DFT results

In the lab, unstrained Se (trigonal, P3121) shows a highest zone-centre phonon of 233 cm⁻¹ (vibrational spectroscopy). When t-Se (-2.25% strain applied along the [11-20] axis) is calculated with revPBE+D3 (remark: without LO-TO splitting), the highest phonon wavenumber at q = 0 (without LO–TO splitting) is 212 1/cm.

When NbW3 [No. 225] is calculated with DFT (PBEsol) (remark: without LO-TO splitting), the highest phonon wavenumber at q = 0 (without LO–TO splitting) is 246 1/cm.